DFT-r2SCAN gives ZrScRh10 in C2/m, No. 12 an a of 7.722 Å, a unit cell dimension b of 7.711 Å, a c of 6.202 Å, a density of 11.03 g/cm³, an average nearest-neighbor distance of 2.690 Å and an angle β between the conventional lattice vectors a and c of 108.1 deg.
DFT-HSE06 gives TaAu2 in P6_3/mmc, No. 194 (lattice fixed to that of TaRh2) a calculated Eg of 0.00 eV.
HSE12 predicts that Ca2HFCl2 in P-4m2, No. 115 (remark: without LO-TO splitting) has a highest-frequency Γ mode without LO–TO splitting of 964 cm⁻¹.
AM05 predicts that Zr4TiNb3Ge4 in I-42m, No. 121 has a formation enthalpy of -0.76 eV per atom.
PET-MAD-S 1.6 (machine-learned potential) gives Ti3W3Al2C4 in P-3m1, No. 164 a formation enthalpy of -0.42 eV per atom.
rev-vdW-DF2 gives 3R-WS2 in R3m (+1.2% uniaxial strain along [1-100]) a ΔE vs. the undeformed cell of 1.718 meV/atom and a tension-positive uniaxial stress of 2.651 GPa.
vdW-DF3-opt1 predicts that CuPt-ordered InAlP2 in R3m, No. 160 has a calculated Eg of 1.31 eV. Experiment gives Al0.5In0.5P (alloy, F-43m) a smallest direct gap of 2.69 eV (film, 5 K).
GLLB-SC gives Mg2CdHgSe4 in Pm, No. 6 (under biaxial strain of +1.5% in the (100) plane, other dimensions fixed) a calculated Eg of 1.87 eV.
DFT-PBEsol predicts that CsKPdCl4 in Pmmm, No. 47 (+1.5% (001) biaxial strain) has a ΔE vs. the undeformed cell of 1.119 meV/atom and a mean biaxial stress (tension positive) of 0.359 GPa.
BLYP predicts that Ir2AgZn4 in Cmmm, No. 65 has a density of states within about 0.2 eV of the Fermi energy of 0.256 states/eV per atom.
MS1 gives K2VCl3F in Immm (remark: not the ground state; doubtful: it includes the strain energy of another functional's geometry) a formation enthalpy of -2.13 eV per atom.
DFT-PBEsol gives RbKPdBr4 in Pmmm, No. 47 (strained +1.12% in shear between [001] and [100]) (remark: doubtful) a total (electronic + ionic) dielectric constant of 5.6.
DFT-PBEsol gives DyIrSi3 in I4mm a formation enthalpy of -0.86 eV per atom.
DFT-HSE06 predicts that CsZnP in P-6m2, No. 187 has a bulk modulus B0 of 36 GPa.
DFT-HSE06 predicts that Al2PSb in P3m1, No. 156 has a calculated Eg of 0.94 eV.
MACE-MPA-0 (machine-learned potential) predicts that Hf2InC (hafnium indium carbide) in R3m, No. 160 has an energy per atom referenced to the P63/mmc structure of 15.78 meV/atom.
r2SCAN+SOC gives Nb4Ni4SiGe3 in I4mm, No. 107 a calculated Eg of 0.00 eV.
DFT-r2SCAN gives RbLaSnBr6 in P312, No. 149 (+2% (11-20) biaxial strain) an a of 7.815 Å, a c of 7.400 Å, a density of 3.566 g/cm³, an average nearest-neighbor distance of 3.017 Å, a shortest Sn–neighbor distance in the first coordination shell of 2.967 Å and a longest Sn–X distance (X = first-shell neighbor) of 3.017 Å.
DFT (LDA) predicts that CaLaAu2As2 in P-3m1, No. 164 has a calculated Eg of 0.00 eV.
DFT-r2SCAN gives ZrAg2In in F-43m, No. 216 an a of 6.781 Å, a density of 8.986 g/cm³ and an average nearest-neighbor distance of 2.936 Å.
DFT-HSE06 predicts that Cu2HgSiS2Se2 in Fmm2, No. 42 has a formation enthalpy of -0.47 eV per atom.
DFT-PBEsol gives Ni2AuGa in P4/mmm, No. 123 an elastic constant C44 of 110.4 GPa, a directionally averaged bare plasma frequency of 2.485 eV, a Drude ħω_p (ab-plane component) of 2.228 eV, a c-axis unscreened plasma energy of 2.931 eV, a ⟨ρλ⟩ (orientational average) of 31.24 10⁻¹⁶ Ω m² and a product of resistivity and electron mean free path in the ab plane of 36.35 10⁻¹⁶ Ω m².
AM05 gives beta-beryllium oxide an average volume per atom of 7.2 A^3/atom. Measurements on BeO (P42/mnm) find a volume of 6.97 Å³/atom (diffraction).
DFT-PBEsol gives LaZrCo2Si2 in P-3m1, No. 164 a density of states within about 0.2 eV of the Fermi energy of 0.795 states/eV per atom, a Voigt–Reuss–Hill shear modulus of 61.51 GPa, an E_Hill of 158.0 GPa, an elastic constant C11 of 224.2 GPa, an elastic constant C12 of 78.72 GPa and an elastic constant C13 of 77.83 GPa.
DFT-r2SCAN gives Cu2Al3 in P-3m1 (+2% uniaxial strain along [11-20], other dimensions held) a lowest ω_opt(Γ) (< 0 if imaginary) of 115.5 cm⁻¹.
DFT-r2SCAN predicts that HgMoO4 (mercury(II) molybdate) in C2/c, No. 15 (-1.2% (100) biaxial strain) has a total (electronic + ionic) dielectric constant of 11.9.
SevenNet-l3i5+D3(BJ) (machine-learned potential) gives Ba2Al2Se5 in P-3m1, No. 164 (remark: without LO-TO splitting) a highest-frequency Γ mode without LO–TO splitting of 454 cm⁻¹.
DFT-HSE06 gives BaAg2SiS4 in I-42m a calculated Eg of 2.04 eV. Experiment gives it a band gap of 2.2 eV (powder, diffuse reflectance).
CAM-B3LYP predicts that YBiCu2O4 in P-3m1, No. 164 (m/n superlattice, m = 1, n = 1) has a median optical transition energy of 10.99 eV.
r2SCAN+D3(BJ) predicts that LiTaO3 (lithium tantalate) in P-1, No. 2 has a total (electronic + ionic) dielectric constant of 12.9. Experimentally, LiTaO3 (R3c) has a static permittivity of 43 (298 K).
DFT-HSE06 gives Hf2Al in P6_3/mmc, No. 194 (lattice fixed to that of Nb2Al) a density of states within about 0.2 eV of the Fermi energy of 0.659 states/eV per atom.
MS2 predicts that AlB2-type YB2 in P6/mmm has a calculated Eg of 0.00 eV. Measurements on YB2 (P6/mmm) find a band gap of 0 eV (metallic, no gap).